Calculated properties

Calculations on AuBS2 in I-42d, no. 122 with GGA-PBEsol yield a formation energy from the elements of -0.14 eV atom⁻¹.
With HSE06, we obtain for SnHgCu2Se2Te2 in Fmm2, no. 42 a formation energy from the elements of -0.32 eV atom⁻¹.
With r²SCAN, we obtain for baddeleyite-type HfO2 ((010)-plane biaxial strain: -2%) (remark: without LO-TO splitting) a highest phonon wavenumber at q = 0 (without LO–TO splitting) of 779 1/cm. In the lab, unstrained HfO2 (P21/c) shows a highest zone-centre phonon of 773 cm⁻¹ (Raman scattering).
With r²SCAN, we obtain for Mg2Na2SbP in P4mm, no. 99 (1/1 SL) an effective mass of electrons of 0.29 m_e.
With MACE-MPA-0 (machine-learned potential), we obtain for Ta2AlGaB2 in Pm a highest zone-center phonon frequency of the computed cell of 726.4 1/cm and a mixing energy relative to TaAlB and TaGaB in the Cmcm structure of -4.982 meV atom⁻¹.
Calculations on Cu2Te2S in C2/m, no. 12 with GGA-PBEsol yield a lowest optical phonon frequency at Γ (imaginary shown as negative) of 36.77 1/cm.
With PBEsol+SOC, we obtain for NiAg2Sr2O2Se2 in I4/mmm, no. 139 a mean density of states in a window of roughly ±0.2 eV centred on E_F of 0.489 states/eV per atom, a maximum site-projected spin moment of 0.536 μB and a magnitude of the largest atomic orbital magnetic moment of 0.097 μB.
Calculations on BaGeAs2O8 in C2/m with rMS-RPBEl yield an atomic volume of 14.9 Å^3/atom.
With PET-OMat-S (machine-learned potential), we obtain for spinel Ni2GeO4 ((001)-plane biaxial strain: +1%) an atomic volume of 10.4 Å^3/atom.
Calculations on CoIr3Ni in Cm with r2SCAN+rVV10 (remark: doubtful: it includes the strain energy of another functional's geometry) yield a mixing energy relative to Ir4Ni and Co4Ni in the I4/m structure of 14.17 meV atom⁻¹.
With GGA-PBEsol, we obtain for Sr2Ag6AlGa3 in P-6m2 an atomic volume of 20.1 Å^3/atom.
Calculations on intermetallic CrFeCoPb in F-43m, no. 216 with PET-OMat-S (machine-learned potential) yield an isotropic shear modulus μ (Hill approximation) of 44.11 GPa, an isotropic Young's modulus in the Voigt–Reuss–Hill (VRH) scheme of 117.2 GPa, a c11 of 137.4 GPa, a c12 of 101.8 GPa, a c44 of 79.66 GPa and a Poisson's ratio (Hill) of 0.328.
With rev-vdW-DF2, we obtain for r-BN an atomic volume of 8.9 Å^3/atom. Experiment gives BN (F-43m) a volume of 5.91 Å³/atom (diffraction).
Calculations on intermetallic Mg2Pd3In in R-3m, no. 166 with HSE06 yield an atomic volume of 18.3 Å^3/atom.
Calculations on HfZrCN in Pmn21 with LDA yield a mean density of states in a window of roughly ±0.2 eV centred on E_F of 0.235 states/eV per atom.
With LDA, we obtain for the cadmium yttrium bismuth oxide Cd2YBiO6 in R3, no. 146 a calculated minimum vertical band gap of 1.065 eV.